Calculated properties

Task: estimate the LDA result for Pb4 S1 Se2 Te1 [R3m, no. 160] ((0001) in-plane biaxial strain of -1%) (remark: doubtful: the gap is so narrow that the bands may be inverted).
Answer: m_h* (harmonic average over directions) 0.112 mₑ

Q: What does PBE give for L10 platinum manganese?
A: The density is 14.21 g cm⁻³, the mean NN distance is 2.719 Å, the a is 2.800 Å, the cell length c is 3.728 Å and the ⟨d⟩ from the Pt site to its 12 NNs is 2.746 Å.
In the lab, MnPt (P4/mmm) shows a = 2.83, c = 3.665 Å (L1_0, primitive tetragonal cell).

Q: What does PBE+U give for Au5 Eu1 Si3 [Cmcm, no. 63]?
A: The computed band gap on the k-point mesh, which may exceed the true gap (0 if below 0.1 eV) is 0.00 eV.

Q: What does PBE give for Ni3S2 [R32] (+1.5% biaxial strain in the (0001) plane)?
A: The computed band-gap energy is 0.00 eV.
Experiment gives unstrained Ni3S2 (R32) a band gap of 0 eV (a metal, no gap).

Task: estimate the PBE result for a two-dimensional crystal of F8 Sn1 Ti1.
Answer: electron affinity 6.81 eV

Q: What does PBE+D3(BJ) give for Hf3S4Se2 [P-3m1] (+2% biaxial strain in the (0001) plane)?
A: The V/N is 23.1 A^3/atom.

Task: estimate the PBEsol result for InGa3Al2N6 [Cm] (-1% uniaxial strain along [100]).
Answer: computed minimum direct energy gap 1.817 eV

Task: estimate the PBE result for 2H-SiC [P63mc] (at 10 GPa).
Answer: wavenumber of the lowest-lying optical phonon at the Brillouin zone centre (negative if imaginary) 255.6 cm-1 and average high-frequency dielectric constant 6.967
Experiment gives SiC (2H, P63mc) at ambient pressure an electronic permittivity of 6.51 (in the basal plane).

Task: estimate the MACE-MPA-0 (machine-learned potential) result for Fe2GaO4 [Imma] (+2.4% biaxial strain in the (001) plane, other dimensions held).
Answer: strain energy 12.14 meV/atom and average in-plane stress (tensile positive) 6.857 GPa

Task: estimate the GW (G₀W₀@PBE) result for Br1 I1 K1 Rb1 [P4/mmm, no. 123] (biaxially strained by +3.6% in the (001) plane, cell otherwise fixed).
Answer: computed band-gap energy 6.11 eV

Q: What does MEAM (force field) give for Co6 Fe7 Ni1 [P2/m, no. 10]?
A: The V/N is 11.6 A^3/atom.

Q: What does HSE06@PBE give for Nb1 O5 Ta1 [P2/m, no. 10] (sheared by +0.75% between the [001] and [010] axes)?
A: The computed minimum direct energy gap is 3.836 eV.